Simulation summary

Sc3Al (No. 194), yttrium on the scandium site, x_Y = 5.56% by r²SCAN -> density of states within about 0.4 eV of the Fermi level 1.235 states/eV per atom
rutile (TiO2), (100) facet, 6.9 Å thick film by LDA -> ionization potential 8.08 eV [measured: TiO2 (P42/mnm): ionisation energy 7.36 eV (single crystal, (001) face, photoelectron spectroscopy)]
Ge3C (R3m), neutral Ge-on-C antisite, 28-atom cell, Ge-rich by PET-OMAD-S (machine-learned potential) -> formation energy 0.40 eV
rock salt MgSe(001) (No. 225), 8.2 Å thick film by r²SCAN -> mean distance to the nearest neighbour 2.674 Å, distance between the film's outermost nuclei 5.616 Å, shortest distance between two atoms 2.612 Å
ZrTa3C4 (No. 221) by PW91 (remark: doubtful: it includes the strain energy of another functional's geometry) -> energy of mixing from TaC and ZrC in the Fm-3m structure -7.294 meV/atom
B1 AlAs by LDA -> volume 17.8 Å³/atom [measured: AlAs (F-43m): volume 22.67 Å³/atom (diffraction)]
ordered CdTe0.5Se0.5 (No. 21), neutral cadmium on the tellurium site, biaxially strained by -3.6% in the (110) plane ({100} in cubic notation), cell of 32 atoms, elemental reference states by r²SCAN (remark: doubtful: it includes the strain energy of another functional's geometry) -> formation energy 2.42 eV
RbSrCO3F(11-20) (No. 187), 5.3 Å thick film by r2SCAN+D3(BJ) -> surface energy 0.58 J/m2
cassiterite (SnO2) by MACE-MPA-0 (machine-learned potential) -> volume 12.5 Å³/atom [measured: volume 11.91 Å³/atom (diffraction)]
orthorhombic MgSiN2 (Pna21), (010) surface, 6.5 Å film by PBE+D3(BJ) -> electron affinity 2.87 eV
SiO2 (P21), neutral O vacancy (site 1 of 4), 36-atom cell by PBEsol -> mean outward shift of the defect site's first shell of neighbours -0.315 Å, largest shift of a host atom 0.854 Å
B20 PtAl (P213), (001) surface, 9.7 Å film by PBEsol -> work function 4.60 eV
Cd4Hg2SeS5 (No. 156) by PBEsol (remark: doubtful: the gap is so narrow that the bands may be inverted) -> electron effective mass 0.04 m_e
NaLiGe2Si2N6 (Cm), C substituting for N (next to 2 Ge), 16.7% C by PBEsol -> net spin moment of the cell 1 μB, largest spin moment on one atom 0.235 μB
TiMo (No. 65), neutral molybdenum-site vacancy, supercell size: 32 atoms by PBEsol -> density of states within about 0.4 eV of the Fermi level 1.112 states/eV per atom
MgGe5O6 (Pmm2) by LDA -> computed band gap 0.56 eV
rhombohedral BN, two-dimensional (2D) nanosheet, 1L nanosheet by PBEsol -> ionization potential 5.91 eV
ordered In0.8Al0.2As (No. 8), neutral indium-site vacancy (site 2 of 4), supercell size: 30 atoms by PW91 (remark: doubtful: the moment doesn't fit the electron count, so bands are partly filled on this k-mesh) -> net spin moment of the cell 0.579 μB, largest spin moment on one atom 0.059 μB
Ga3Al2NP4 (R3m), (11-20) surface, 7.5 Å film by PBEsol -> ionization potential 5.62 eV
YSc4N5 (No. 12) by PBE -> shortest distance between two atoms 2.206 Å
MnP2GeSe6, neutral Ge-on-P antisite in a sheet, 30-atom cell by PBEsol -> net spin moment of the cell 14 μB, largest spin moment on one atom 3.880 μB
Pd3PtSe8 (No. 148) by PBEsol -> formation energy -0.29 eV/atom
Ga2AlAs2Sb (No. 44) by SevenNet-0 (machine-learned potential) (remark: without LO-TO splitting) -> highest zone-center phonon 311 cm-1
Ge2TiSiN4O2 (No. 1), carbon on the nitrogen site (site 2 of 4), x_C = 12.5% by PBEsol -> net spin moment of the cell 0.999 μB, largest spin moment on one atom 0.355 μB